DFT results

Crystal, Space group, Case, measured, Method, Remark, Result
Hg6AsP3Cl4, P1, -, -, vdW-DF-C09, -, hole mass (harmonic mean over directions) 0.353 m_e
MgYbGa4, P-6m2, -, -, SevenNet-0 (machine-learned potential), -, lowest optical phonon at the zone centre (negative if imaginary) 70.74 cm⁻¹
chromium disulfide, R3m, "2D slab, number of layers: 2", -, LAK, -, electron effective mass 0.86 electron masses
ScTi3Co2Ni6, Cm, -, -, GGA-PBEsol, -, calculated band gap 0.0 eV
(11-20) CsPbTlCl6 surface, P312, slab thickness = 10.8 Å, -, r²SCAN, -, electron affinity 4.8 eV
(100) Fe2PtNi surface, I-4m2, slab thickness = 5.5 Å, -, vdW-DF2, -, calculated band gap 0.0 eV
(11-20) Ag3Cu surface, R-3m, slab thickness = 4.2 Å, -, r²SCAN, -, work function 4.2 eV
Ca2C3, Pnnm, -, Ca2C3 (monoclinic C2/m): bulk modulus = 84 GPa (synchrotron powder XRD on decompression), Hartree-Fock, -, bulk modulus 62 GPa
Al8N7P, Cm, "neutral Al vacancy (VAl) (site 2 of 8), 32-site supercell", -, r²SCAN, doubtful, net spin moment of the cell 0.000 μB; largest spin moment on one atom 0.000 μB
La4YSe5, I4/mmm, "Te-for-Se substitution (TeSe) (next to 6 La), substituted fraction x = 1/25", -, r²SCAN, -, substitution energy 1.1 eV
Ge4C, R-3m, -, -, r²SCAN, -, density of states within about 0.4 eV of the Fermi level 0.083 states/eV per atom
PdSn4, C2/m, "Pb-for-Sn substitution (PbSn) (site 3 of 3), substituted fraction x = 1/24", -, r²SCAN, -, density of states within about 0.4 eV of the Fermi level 0.433 states/eV per atom